Task: estimate the r2SCAN result for ZrTa3N6 (Ia-3, cubic).
Answer: volume 11.9 Å³ per atom

Q: What does r2SCAN give for Sr4CoO6 (R-3c)?
A: The volume is 14.1 Å³ per atom.

Task: estimate the r²SCAN+D4 result for HfCl (R-3m, rhombohedral).
Answer: shear modulus 17 GPa and Young's modulus 45 GPa

Q: What does r2SCAN give for YInSe2 (R-3m, rhombohedral)?
A: The shear modulus is 24 GPa and the Young's modulus is 60 GPa.

Task: estimate the r²SCAN+D4 result for ScTa2S6 (C2/m, monoclinic).
Answer: shear modulus 26 GPa and Young's modulus 64 GPa

Q: What does r2SCAN give for the (101) surface of Zr4NbGa3 (I4/mcm, tetragonal)?
A: The work function is 3.63 eV.

Task: estimate the HSE06 result for BaTiO3 (Amm2, orthorhombic).
Answer: volume 12.9 Å³ per atom
Measurements on it find a volume of 12.85 Å³/atom (diffraction).

Task: estimate the r2SCAN result for the (11-2) surface of Cu13Ge2 (P-1, triclinic).
Answer: work function 4.85 eV

Task: estimate the r2SCAN result for the (0001) surface of Mn3CoSi4 (R3, rhombohedral).
Answer: surface energy 1.98 J/m²

Task: estimate the r2SCAN result for the silicon interstitial in Sr2GeO4 (Pna2_1, orthorhombic) (remark: with the framework broken).
Answer: binding energy of one added Si atom -1.54 eV

Q: What does r2SCAN give for SrLa3MgAlO8 (Amm2, orthorhombic)?
A: The bulk modulus is 154 GPa.

Q: What does r2SCAN give for the (110) surface of Zn3MoN4 (Pmn2_1, orthorhombic)?
A: The surface energy is 1.03 J/m².

Q: What does r²SCAN+rVV10 give for the (111) surface of Hf2N (Pnnm, orthorhombic)?
A: The surface energy is 2.47 J/m².

Q: What does PBEsol give for the (101) surface of Sc2Au (Pnma, orthorhombic)?
A: The work function is 3.65 eV.

Q: What does r²SCAN+rVV10 give for wurtzite-derived MgGeN2?
A: The depth of the self-trapped hole's level is 0.56 eV and the hole self-trapping energy is 0.022 eV.

Task: estimate the r2SCAN result for the (10-1) surface of Ag2CdGeTe2Se2 (C2, monoclinic).
Answer: surface energy 0.29 J/m²

Task: estimate the r2SCAN result for Bi2Ge3O9 (P6_3/m, hexagonal).
Answer: density 6.16 g/cm³, energy above competing phases 21 meV/atom and cohesive energy 4.63 eV/atom

Task: estimate the r²SCAN+rVV10 result for the (110) surface of In31MoTe16Se32 (Cm, monoclinic) (remark: may be polar).
Answer: surface energy 0.47 J/m²

Task: estimate the r2SCAN result for the (201) surface of Sr8BiAl11O24Se2 (P-4, tetragonal) (remark: perhaps lowered by a distortion).
Answer: surface energy 1.09 J/m²

Task: estimate the G0W0@r²SCAN result for La3GaO6 (Cmc21) (start: r²SCAN).
Answer: least direct gap by G0W0 from r2SCAN 6.32 eV and excess of the least direct gap over the band gap by G0W0 from r2SCAN 0.20 eV

Q: What does r2SCAN give for Mg2RhGe2 (C2/m, monoclinic)?
A: The volume is 17.8 Å³ per atom.

Task: estimate the HSE06 result for KLaSiS4 (P2_1, monoclinic).
Answer: calculated least direct gap 3.89 eV, calculated band gap with spin-orbit coupling 3.80 eV, density 2.96 g/cm³ and energy above competing phases -52 meV/atom
In experiments on KLaSiS4 (monoclinic), the density is 3.127 g/cm³ (single crystal, from X-ray cell).

Task: estimate the RPBE result for the (010) surface of Ag2HgSiTeSe3 (Cm, monoclinic) (remark: relaxed again to a volume 12% larger than its try's).
Answer: adsorption energy of C by RPBE 4.48 eV

Task: estimate the PBEsol result for ScMo (P4/nmm, tetragonal).
Answer: density 6.19 g/cm³, energy above competing phases -2 meV/atom and states at Fermi level 0.74 per eV per atom